Calculated properties

Hg3Se2Br2 [C2/m, No. 12] was studied in r²SCAN, where its lattice parameter a equals 17.921 Å and its lattice constant c equals 9.902 Å. Measurements on it find a = 17.529, b = 9.408, c = 9.775 Å (on the paper's own axes).
CsYCdSe3 [Cmcm, No. 63] was studied in HSE06+D3, where its lattice parameter a equals 4.194 Å, its b equals 15.525 Å and its lattice constant c equals 10.953 Å. When it is measured, a = 4.239, b = 15.819, c = 11.064 Å (153 K, diffraction, on the paper's own axes).
cotunnite-type SrH2 [Pnma] was studied in revTPSS, where its lattice parameter a equals 6.310 Å, its b equals 3.836 Å and its lattice constant c equals 7.265 Å. Measurements on SrH2 (Pnma) find a = 6.382, b = 3.874, c = 7.322 Å (powder X-ray diffraction, on the paper's own axes).
Within r²SCAN, orthorhombic V2C is found to have a lattice parameter a of 4.511 Å, a b of 5.738 Å and a lattice constant c of 5.002 Å. When it is measured, a = 4.57, b = 5.742, c = 5.026 Å (diffraction, on the paper's own axes).
MnP-type NiSi [Pnma, No. 62] was studied in PBE0, where its lattice parameter a equals 5.094 Å, its b equals 3.353 Å and its lattice constant c equals 5.506 Å. Experiment gives it a = 5.178, b = 3.331 Å (orthorhombic Pnma, Pnma setting, powder XRD, on the paper's own axes).
Within vdW-DF3-opt2, B2 TiRu [Pm-3m] is found to have a lattice parameter a of 3.059 Å. Experimentally, it has a = 3.06 Å.
NbSe3 [P21/m] was studied in HSEsol, where its lattice parameter a equals 10.127 Å, its b equals 3.455 Å, its lattice constant c equals 15.519 Å and its lattice angle β equals 109.32 deg.
LaRh [Cmcm] was studied in MS2, where its lattice parameter a equals 3.945 Å, its b equals 11.225 Å and its lattice constant c equals 4.146 Å.
ZnCo2O4 [Fd-3m] was studied in r2SCAN0, where its lattice parameter a equals 8.009 Å. Experiment gives it a = 8.124 Å (spinel).
Within optB86b-vdW, AsSeI [P21/c] (remark: it relaxed far from the starting structure) is found to have a lattice parameter a of 8.777 Å, a b of 3.917 Å, a lattice constant c of 13.163 Å and a lattice angle β of 130.05 deg.
Hf2Au [I4/mmm, No. 139] was studied in OFR2, where its lattice parameter a equals 3.210 Å and its lattice constant c equals 11.581 Å. In experiments on it, a = 3.231, c = 11.606 Å (C11b).
Within HSE, witherite (BaCO3) [Pnma, No. 62] is found to have a lattice parameter a of 6.510 Å, a b of 5.315 Å and a lattice constant c of 8.921 Å. In experiments on it, a = 5.31 Å (oP20, on the paper's own axes).